Calculated properties

Pt2Pd2In [Immm]; HSE12; calculated E_gap: 0.00 eV
Ba2Ga2O5 [C2/m]; PET-OMAD-S (machine-learned potential); frequency of the lowest Γ-point optical mode (negative values denote imaginary frequencies): 69.09 cm^-1; Tr(κL)/3 at room temperature: 2.202 W/(m K); mean κ_lat of the monoisotopic crystal at room temperature: 2.204 W/(m K)
ZrAuGa2 [P4/mmm]; PBEsol (remark: without LO-TO splitting); top zone-centre optical mode: 226 cm^-1
Ta2NbRu [P4/mmm], -0.75% equibiaxial strain in (100); r²SCAN (remark: without LO-TO splitting); top zone-centre optical mode: 258 cm^-1
PbTe [P63/mmc], -1.2% equibiaxial strain in (11-20); MACE-MPA-0 (machine-learned potential); cell volume per atom: 35.4 Å³/atom [observed: unstrained PbTe (Fm-3m): volume 33.73 Å³/atom (diffraction)]
Cu5Ge [C2/m]; r2SCAN+SOC; cell volume per atom: 12.0 Å³/atom
Ga4Al3P3Sb4 [R3m], applied [0001]–[1-100] shear of +4.5%; SevenNet-l3i5 (machine-learned potential); frequency of the lowest Γ-point optical mode (negative values denote imaginary frequencies): 29.54 cm^-1
GeSi2 [Imma]; r²SCAN; longest center-to-vertex distance in the Ge coordination polyhedron: 2.433 angstrom
Sr2OsH6 [Fm-3m]; HISS; cell volume per atom: 12.1 Å³/atom
LaPdZn2 [R3m]; r²SCAN (remark: without LO-TO splitting); top zone-centre optical mode: 198 cm^-1
VF3 [Pm-3m]; HSE06 (remark: doubtful: the run may have ended in a false, metastable or unconverged electronic or spin state); calculated E_gap: 0.00 eV
VSnO4 [I41md]; PBEsol; compression modulus: 213 GPa